We ran GGA-PBEsol on PbHfBa$_2$O$_6$ (space group P4/mmm, No. 123) (+1.5% biaxial strain in the (001) plane) and found that its mean electron mass is 0.19 m_e.
We ran GGA-PBE on Mn$_2$SrBaO$_5$ (space group Pmc2$_1$, No. 26) (spins ferromagnetic) and found that its energy of formation is -2.2 eV/atom.
We ran LDA on PtNi6CuAl8 (space group Pmmm) and found that its theoretical band gap is 0.0 eV.
When WZrC (space group Pm, No. 6) is calculated with GGA-PBEsol, the volume is 13 Å³/atom.
We ran HSE06+D3(BJ) on Zr$_4$CP$_4$ (space group I4/mmm, No. 139) (on the lattice of Zr4CAs4) (remark: doubtful: the step to a band edge, which was taken from another method's bands, may not hold here) and found that its theoretical band gap is 0.0 eV.
We ran GGA-PBE on GaInSe$_3$ (space group R$\bar{3}$, No. 148) and found that its shear modulus (Hill average) is 15.75 GPa, its Young's modulus (Hill average) is 43.40 GPa, its elastic constant C11 is 92.10 GPa, its elastic constant C12 is 56.62 GPa, its elastic constant C13 is 36.19 GPa and its elastic constant C33 is 92.26 GPa.
When CaSr$_3$Se$_4$ (space group Cmmm, No. 65) (-0.8% biaxial strain in the (001) plane) is calculated with GGA-PBE, the theoretical smallest direct gap is 2.172 eV.
We ran rigid-ion Morse (force field) on petedunnite (ZnCaSi$_2$O$_6$) and found that its volume is 11 Å³/atom. When it is measured, the volume is 11.10 Å³/atom (298 K, diffraction).
We ran GW (G0W0@PBE) on B1 sodium iodide and found that its theoretical smallest direct gap is 5.688 eV. When it is measured, the band gap is 5.9 eV (300 K, Tl-activated scintillator).
We ran HSE06 on SnTiBa$_2$O$_6$ (space group P4/mmm, No. 123) (-0.75% biaxial strain in the (001) plane) and found that its theoretical band gap is 3.6 eV.
We ran r²SCAN on L12 PtPd$_3$ and found that its density of states within about 0.2 eV of the Fermi level is 1.840 states/eV per atom and its mean Fermi velocity is 2.756 10⁵ m/s.
We ran r²SCAN on an ultrathin sheet of NbBiSn$_2$O$_6$ (+1.6% biaxial strain in its plane) and found that its energy relative to the unstrained cell is 4.728 meV/atom and its mean in-plane stress, positive in tension is 1.953 N/m.
When NiPt$_2$Co (space group R$\bar{3}$m, No. 166) is calculated with SCAN, the density of states within about 0.2 eV of the Fermi level is 0.976 states/eV per atom, the mean Fermi velocity is 4.035 10⁵ m/s, the spin polarisation near the Fermi level is -66.91 % and the largest spin moment on one atom is 2.044 μB.
We ran r2SCAN+rVV10 on La2NiSnO6 (space group Fm-3m) (at 10 GPa) and found that its theoretical band gap is 1.4 eV.
When lead selenide (space group Cmcm, No. 63) is calculated with r2SCAN+rVV10, the theoretical band gap is 1.2 eV. In experiments on PbSe (phase not stated), the band gap is 0.27 eV (300 K, at L point).
When Si2CGe (space group Cm) (+1% biaxial strain in the (001) plane) is calculated with GGA-PBEsol, the energy relative to the unstrained cell is 1.844 meV/atom, the mean in-plane stress, positive in tension is 2.199 GPa and the density of states within about 0.4 eV of the Fermi level is 0.111 states/eV per atom.
We ran PET-OMat-S (machine-learned potential) on niobium iron antimonide (space group F$\bar{4}$3m, No. 216) (+6.75% shear strain between [001] and [110]) (remark: without LO-TO splitting) and found that its top optical phonon is 285 cm-1.
When Al$_5$V$_2$ (space group P4/mbm, No. 127) (+0.5% uniaxial strain along [100]) is calculated with GGA-PBEsol, the lattice constant c is 2.694 Å, the density is 3.622 g/cm³, the mean distance to the nearest neighbour is 2.668 Å, the shortest distance from Al to its first shell of neighbours is 2.646 Å, the longest distance from Al to its first shell of neighbours is 2.932 Å and the mean transverse strain is -0.088 %.
We ran GGA-PBEsol on B$_3$Sb$_2$As (space group Imm2, No. 44) (-1.5% biaxial strain in the (001) plane) and found that its theoretical band gap is 0.5 eV.
When GaAlPBi (space group P1) is calculated with MS2 (remark: doubtful: it includes the strain energy of another functional's geometry), the energy relative to the Pmm2 order is 9.091 meV/atom.
When HfVO4 (space group Pmc21) is calculated with PET-OMat-S (machine-learned potential), the shear modulus (Hill average) is 24.01 GPa, the Young's modulus (Hill average) is 65.30 GPa, the Poisson's ratio (Hill average) is 0.360, the longitudinal speed of sound in a polycrystal is 5.010 km/s, the transverse speed of sound in a polycrystal is 2.346 km/s and the elastic Debye temperature is 296.7 K.
We ran r2SCAN+rVV10 on BiSb$_7$Te$_{12}$ (space group R3m, No. 160) (+2% biaxial strain in the (0001) plane, other dimensions held) (remark: doubtful: so small a gap may close between the k-points) and found that its theoretical band gap is 0.1 eV.
When GaSc$_5$N$_6$ (space group P4/mmm, No. 123) (-2% biaxial strain in the (001) plane) is calculated with MACE-MPA-0+D3(BJ) (machine-learned potential), the volume is 11 Å³/atom.
We ran PET-OMAD-S+D3(BJ) (machine-learned potential) on AlGa$_5$P$_3$As$_3$ (space group Pm, No. 6) (+3.6% biaxial strain in the (010) plane) and found that its volume is 22 Å³/atom.
We ran TPSS on MnBaPAs (space group I4/mmm, No. 139) (remark: doubtful) and found that its density of states within about 0.2 eV of the Fermi level is 0.263 states/eV per atom.
We ran GGA-PBE on Zr2O3S (space group Pmm2) (+1% biaxial strain in the (001) plane) and found that its mean electron mass is 0.68 m_e.
We ran GGA-PBEsol on orthorhombic nickel germanide (space group Pnma, No. 62) and found that its lattice constant a is 5.321 Å, its lattice constant b is 3.439 Å, its lattice constant c is 5.736 Å, its density is 8.311 g/cm³, its mean distance to the nearest neighbour is 2.324 Å and its shortest distance from Ni to its first shell of neighbours is 2.324 Å. When NiGe (Pnma) is measured, a = 5.381, b = 3.428, c = 5.811 Å (diffraction, on the paper's own axes).
When 4H-SiC (space group P63mc) (started as P63mc (form 1)) is calculated with GW (G0W0@PBE), the theoretical smallest direct gap is 4.288 eV. Experimentally, SiC (3C, F-43m) has a smallest direct gap of 6.0 eV (298 K).
When hcp iridium (-2% biaxial strain in the (0001) plane) is calculated with GGA-PBE, the density of states within about 0.2 eV of the Fermi level is 1.193 states/eV per atom, the mean Fermi velocity is 5.578 10⁵ m/s and the mean in-plane stress, positive in tension is -13.27 GPa.
When Ti$_3$NbO$_8$ (space group C222, No. 21) (+4.5% shear strain between [100] and [010]) is calculated with GGA-PBE (remark: doubtful), the density of states within about 0.4 eV of the Fermi level is 0.348 states/eV per atom and the spin polarisation near the Fermi level is 27.01 %.
We ran GGA-PBE on AlTa$_4$Te$_8$ (space group F$\bar{4}$3m, No. 216) and found that its density is 8.338 g/cm³, its mean distance to the nearest neighbour is 2.702 Å, its lattice constant a is 11.22 Å and its mean distance from the Ta site to its 9 nearest neighbours is 2.964 Å.
We ran LDA on a sheet of CuF2 (on the lattice of AgF2) and found that its density of states within about 0.4 eV of the Fermi level is 0.439 states/eV per atom, its spin polarisation near the Fermi level is -18.40 % and its largest spin moment on one atom is 0.499 μB.